Compound, Symmetry, Case, Method, Remark, Result, measured
monoclinic Ca2Sb2O7, C2/m, -, SevenNet-0 (machine-learned potential), -, atomic volume 16.8 Å³ per atom, Ca2Sb2O7 (Fd-3m): volume = 12.27 Å³/atom (diffraction)
La2AuGe, Amm2, on the lattice of La2RhGe, HISS, -, calculated bandgap 0.00 eV, -
monoclinic Ga2AlInO6, Cm, -, r2SCAN, -, calculated bandgap 2.95 eV, -
Nb3Rh, Fm-3m, -, LDA, -, DOS within ~0.2 eV of E_F 0.646 states/eV per atom; avg. Fermi velocity v_F 3.821 10⁵ m/s, -
rhombohedral NbAu3S3Te, R3m, -, HSE06, -, atomic volume 27.2 Å³ per atom, -
CoGe2, Cmce, +1.5% biaxial strain in the (100) plane, PBEsol, without LO-TO splitting, maximum zone-center phonon frequency (no LO-TO splitting) 291 cm-1, -
MgCdZn2S4, I-42m, -, r2SCAN, -, m_h* (harmonic average over directions) 0.487 mₑ, -
tetragonal AuCoBa2N, P4/mmm, -, PET-OMat-S (machine-learned potential), -, lowest zone-centre optic mode frequency (negative when imaginary) 44.98 cm-1, -
L12 Rh3V, -, +1.5% uniaxial strain along [111], r2SCAN, -, atomic volume 13.6 Å³ per atom, unstrained Rh3V (Pm-3m): volume = 13.55 Å³/atom (diffraction)
tetragonal CdSiN2, I-42d, at 10 GPa, HSE06, -, calculated E_g (direct) 3.876 eV, -
monoclinic HgZn2CoMg2, C2/m, on the lattice of Mg2CoZn2Cu, PBEsol, without LO-TO splitting, maximum zone-center phonon frequency (no LO-TO splitting) 366 cm-1, -
OsOBr2, Immm, -, HISS+SOC, -, calculated bandgap 0.00 eV, -
WPtRh, I4mm, -, optB86b-vdW, doubtful, free-carrier plasma energy in the c direction 3.625 eV, -
tetragonal Pd4Li4Ge, I4/mmm, -, r2SCAN, -, DOS within ~0.2 eV of E_F 0.422 states/eV per atom, -
orthorhombic CrVZr2Ge2, Immm, -, r2SCAN+SOC, doubtful, calculated bandgap 0.00 eV, -
cubic MoVW2, Fm-3m, -, MACE-MPA-0 (machine-learned potential), -, formation enthalpy -0.09 eV per atom, -